Calculated properties

Formula & Symmetry & System & Functional & Remark & Result & measured \\
\hline
Al$_3$CuIn$_2$O$_8$ & P1 & gallium incorporated on the indium sublattice (GaIn) (site 2 of 2), 1 in 4 & DFT (PBE) & - & energy of substitution -0.70 eV & - \\
CuPt-ordered InAlP2 & R3m & (11-20) surface, 4.0 Å film & DFT (PBEsol) & - & average nearest-neighbor distance ⟨d$_{NN}$⟩ 2.351 Å; extent of the slab's atomic coordinates along the surface normal 2.634 Å; shortest interatomic distance 2.298 Å & - \\
α-Ca & - & (110) face, 7.8 Å film & r2SCAN meta-GGA & - & work function 2.79 eV & Ca (Fm-3m): work function 2.87 eV (photoelectric) \\
N$_5$Ti$_4$Zr & Immm & (001) face, 15.3 Å film & r2SCAN meta-GGA & - & calculated E$_g$ 0.00 eV & - \\
GeSe$_4$Sn & C2/m & nanosheet, 2 layers & HSEsol & - & VBM depth below vacuum 6.29 eV & - \\
CGe$_3$ & P$\bar{6}$m2 & (11$\bar{2}$0) face, 9.0 Å film & DFT (PBEsol) & - & surface energy -0.03 J m-2 & - \\
Nb2N3 & P-3m1 & - & DFT (PBEsol) & - & unit-cell parameter a 3.006 Å; cell length c 6.557 Å; density 7.371 g/cm3; average nearest-neighbor distance ⟨d$_{NN}$⟩ 1.846 Å; shortest interatomic distance 1.374 Å & - \\
Pb3SSeTe & Imm2 & (010) surface plane, 6.3-Å-thick slab & DFT (PBE) & - & surface energy 0.08 J m-2 & - \\
IrSbTe & Pca2$_1$ & - & DFT (PBEsol) & - & volume 22.0 Å³/atom & - \\
C$_2$TaV & R$\bar{3}$m & molybdenum incorporated on the vanadium sublattice (Mo$_{V}$), 25% Mo & r2SCAN meta-GGA & - & DOS within ~0.4 eV of E$_F$ 0.397 states/eV per atom & - \\
Ga3AlN2P2 & P3m1 & - & optB88-vdW & - & E$_f$ -0.54 eV per atom & - \\
rock-salt LaS & Fm-3m & (001) surface, 11.6 Å film & DFT (PBE) & - & DOS within ~0.2 eV of E$_F$ 0.561 states/eV per atom & - \\
NiSi$_2$ & P$\bar{3}$m1 & (0001) face, 5.3 Å film & revPBE & doubtful: it includes the strain energy of another functional's geometry & surface energy 1.41 J m-2 & - \\
PtTe$_4$Ti & C2/m & - & r2SCAN+rVV10 & - & DOS within ~0.4 eV of E$_F$ 0.495 states/eV per atom & - \\
AgS$_3$Ta & Cmcm & (110) face, 13.2 Å film & r2SCAN meta-GGA & - & calculated E$_g$ 0.22 eV & - \\
α-GeSe & Pnma & sheet, 4 layers & HSE06@PBE & - & calculated E$_g$ (direct) 1.359 eV & GeSe (Pnma): smallest direct gap 1.52 eV (nanostructure, 4 layers, diffuse reflectance) \\